compound  space group  system  method  remark  result  observed
MgBeMn2Te4  Cm, #8  +1.5% strain applied along the [010] axis  DFT (r2SCAN)  -  highest spin magnetic moment among all atomic sites 4.358 μ_B  -
Ta5Nb3N6  C2/m, #12  -  BEEF-vdW  -  mean atomic volume 12 Å3/atom  -
Ba2FePtO6  Fm-3m, #225  biaxially strained by +0.8% in the (110) plane  PBEsol+SOC  -  net spin moment 0.5 μB per atom  -
Ag4Pb  R-3m  -  MACE-MPA-0 (machine-learned potential)  -  K0 55 GPa  -
Cs2WCl4I2  I4/mmm, #139  -  PET-MAD-S 1.6 (machine-learned potential)  without LO-TO splitting  highest Γ-point phonon frequency 314 1/cm  -
Nb4Ir4Ga2BiSb  I-4, #82  shear strain of +6.75% between the [110] and [001] directions  r²SCAN+SOC  -  theoretical minimum vertical band gap 0.583 eV  -
LiMnZrS4  Imma, #74  -  DFT (PBEsol)  -  highest spin magnetic moment among all atomic sites 3.292 μ_B  -
Zr4NiPt3Ge4  Pm, #6  +3% strain applied along the [010] axis  DFT (r2SCAN)  -  density of states within about 0.4 eV of the Fermi energy 0.326 states/eV per atom; strain energy per atom 8.636 meV per atom; uniaxial tensile stress (negative in compression) 5.567 GPa  -
Ba3Bi2N7  I4/mmm, #139  -  MACE-MPA-0 (machine-learned potential)  -  second-order elastic constant C44 13.44 GPa; Hill-averaged Poisson ratio 0.337; polycrystalline longitudinal sound velocity 3.892 km/s; S-wave velocity of the polycrystalline material 1.928 km/s; elastic Debye temperature θD 242.3 K  -
Mg4ZrNbFe2Rh8  I4/mmm  -  DFT (PBEsol)  -  net spin moment 0.5 μB per atom  -
ScGa5B2N8  P3m1  on the lattice of ScAl5B2N8  hybrid DFT (HSE06)  -  theoretical minimum vertical band gap 3.768 eV; directional harmonic mean hole mass ⟨1/mh*⟩⁻¹ 0.749 m_0  -
TlCaSbCl6  P312  -  PET-OMat-S (machine-learned potential)  -  mean atomic volume 34 Å3/atom  -
LiCu2SbS4  I-42m, #121  -  PET-MAD-S 1.6 (machine-learned potential)  -  mean atomic volume 20 Å3/atom  -
ZnInAsSe  R3m, #160  -  DFT (r2SCAN)  -  strong-absorption edge at α = 10 × 10⁴ cm⁻¹ 2.272 eV; optical reflectance for 589 nm light 29.70 %; index of refraction at 589 nm 3.348; extinction coefficient at 589 nm 0.383; index of refraction at 193 nm 1.918; extinction coefficient at 193 nm 2.099  -
Sc3In2Ga2N7  R3m  -  DFT (r2SCAN)  -  conduction-band effective mass 0.53 m_0  -
Cd4La3LuPd8  R-3m, #166  -  LDA (VWN)  -  density of states within about 0.4 eV of the Fermi energy 0.483 states/eV per atom  -
Ta3GaC2  P63/mmc, #194  -  PET-OMAD-S (machine-learned potential)  -  lowest Γ-point phonon frequency excluding acoustic modes (imaginary reported as negative) 46.94 1/cm  -
Cs2Ca2H2Cl3F  Cmcm, #63  -  DFT (LDA)  doubtful: it includes the strain energy of another functional's geometry  energy per atom referenced to the Fmmm atomic arrangement 0.342 meV per atom  -
TiRh5Ni2  I4/mmm, #139  -  PET-OMat-S (machine-learned potential)  -  Voigt–Reuss–Hill shear modulus 111.7 GPa; Hill Young's modulus EH 285.4 GPa; second-order elastic constant C11 317.5 GPa; second-order elastic constant C12 160.2 GPa; second-order elastic constant C13 166.8 GPa; second-order elastic constant C33 300.7 GPa  -
LaOsAl4  Pmma  +2.4% biaxial strain in the (010) plane  hybrid DFT (HSE06)  -  theoretical band gap Eg 0.0 eV  -
B20 PtAl  -  +1% strain applied along the [110] axis  HSEsol  -  mean atomic volume 14 Å3/atom  -
vacancy-ordered double perovskite Cs2PtCl6  Fm-3m  +1.6% uniaxial strain along [110]  evGW0@r²SCAN  -  theoretical band gap Eg 5.0 eV  unstrained Cs2PtCl6 (Fm-3m): optical gap = 2.16 eV (powder)
Fe2Ir4Pt3  C2/m, #12  -  PET-OMat-S (machine-learned potential)  not the ground state  Voigt–Reuss–Hill shear modulus 136.8 GPa; Hill Young's modulus EH 338.5 GPa; Hill-averaged Poisson ratio 0.237; polycrystalline longitudinal sound velocity 4.548 km/s; S-wave velocity of the polycrystalline material 2.671 km/s; elastic Debye temperature θD 364.9 K  -
MgCd2ZnTe4  R3m, #160  biaxially strained by -1.5% in the (0001) plane  DFT (PBEsol)  -  theoretical minimum vertical band gap 0.830 eV  -